First-principles data

DFT (r2SCAN) run on LaSc₂N₃ (lanthanum scandium nitride) [P3̄m1, #164] finished: ΔE_f = -1.8 eV atom⁻¹
r2SCAN+rVV10 run on Mg₂HgZnPo₄ [Pmn2₁, #31] finished: ΔE_f = -0.4 eV atom⁻¹
DFT (r2SCAN) run on Li₂NiTiO₄ (lithium nickel titanium oxide) [I4̄m2, #119] finished: ΔE_f = -2.4 eV atom⁻¹
DFT (r2SCAN) run on TlRh₅S₈ (thallium rhodium sulfide) [C2/m, #12] finished: ΔE_f = -0.6 eV atom⁻¹
DFT (r2SCAN) run on Ti₂WAl intermetallic [Cmcm, #63] finished: ΔE_f = -0.3 eV atom⁻¹
HSE06+D3 run on NaPbIF₂ [P2₁/m, #11] finished: ΔE_f = -2.1 eV atom⁻¹
r2SCAN+rVV10 run on Cs2HgSnPo4 [I-42m] finished: ΔE_f = -0.6 eV atom⁻¹
DFT (r2SCAN) run on Mn₂Ni₄GaSi (manganese nickel gallium silicide) [R3̄m, #166] finished: ΔE_f = -0.4 eV atom⁻¹
DFT (r2SCAN) run on Li2CdHfS4 [Pmn21] finished: ΔE_f = -1.4 eV atom⁻¹
DFT (r2SCAN) run on CuCoSeCl [I212121] finished: ΔE_f = -0.4 eV atom⁻¹
DFT (r2SCAN) run on Th₃MnBi₄N₂ (thorium manganese bismuth nitride) [P4/nmm, #129] finished: ΔE_f = -1.0 eV atom⁻¹
DFT-PBE run on La₂MgMnO₆ (lanthanum magnesium manganese oxide) [I4/m, #87] finished: ΔE_f = -2.8 eV atom⁻¹
r2SCANh run on SrAlPbH (strontium aluminum lead hydride) [R3̄m, #166] finished: ΔE_f = -0.4 eV atom⁻¹
DFT (r2SCAN) run on Ti₃Ni₃BeP₂ (titanium nickel beryllium phosphide) [P6̄2m, #189] finished: ΔE_f = -0.9 eV atom⁻¹
DFT (r2SCAN) run on ScVAl₄ intermetallic [F4̄3m, #216] finished: ΔE_f = -0.3 eV atom⁻¹
hybrid DFT (HSE06) run on inverse spinel nickel manganite [P4₁22, #91] finished: ΔE_f = -1.8 eV atom⁻¹
HSEsol run on Mg3CdS4 [Pm-3m] finished: ΔE_f = -1.4 eV atom⁻¹
r2SCAN+U run on Fe₂V₂O₅F₃ [Pm, #6] finished: ΔE_f = -2.4 eV atom⁻¹
DFT (r2SCAN) run on La₂TiVO₆ (lanthanum titanium vanadium oxide) [R3̄, #148] finished: ΔE_f = -3.4 eV atom⁻¹
r2SCAN+rVV10 run on half-Heusler GdPtSb finished: ΔE_f = -1.3 eV atom⁻¹
r2SCAN+rVV10 run on Mo₂(OH)Cl₅ [Pm, #6] finished: ΔE_f = -1.2 eV atom⁻¹
DFT-PBEsol run on CsCrFeP2 [I-4m2] finished: ΔE_f = -0.5 eV atom⁻¹
r2SCAN+U run on LiCoV₂O₇ (lithium cobalt vanadium oxide) [C2, #5] finished: ΔE_f = -2.1 eV atom⁻¹
DFT-PBE run on lithium cuprate [Immm, #71] finished: ΔE_f = -1.4 eV atom⁻¹ [experimental value: formation enthalpy -778.2 kJ/mol (powder, 298 K, oxide melt drop solution calorimetry)]
DFT (r2SCAN) run on LiV₄O₅ (lithium vanadium oxide) [I4/m, #87] finished: ΔE_f = -2.4 eV atom⁻¹
DFT (r2SCAN) run on Cu2ZnO3 [I-4m2] finished: ΔE_f = -1.0 eV atom⁻¹
DFT (r2SCAN) run on LiLa₂RhO₆ (lithium lanthanum rhodium oxide) [P2₁/c, #14] finished: ΔE_f = -2.5 eV atom⁻¹
DFT (r2SCAN) run on Ga₁₆O₂₃ (gallium oxide) [R3̄m, #166] finished: ΔE_f = -2.0 eV atom⁻¹
r2SCAN+U run on CaMn₄O₅ (calcium manganese oxide) [R3̄m, #166] finished: ΔE_f = -2.2 eV atom⁻¹
DFT (r2SCAN) run on V₂Ru₄SiAs [P4/mmm, #123] finished: ΔE_f = -0.4 eV atom⁻¹
r2SCAN+rVV10 run on potassium hexabromoplatinate(IV) [R3̄, #148] finished: ΔE_f = -1.1 eV atom⁻¹ [experimental value: K2PtBr6 (Fm-3m): formation enthalpy -1040 kJ/mol (single crystal, 298 K)]
DFT (r2SCAN) run on Ho3BiN [Pm-3m] finished: ΔE_f = -1.1 eV atom⁻¹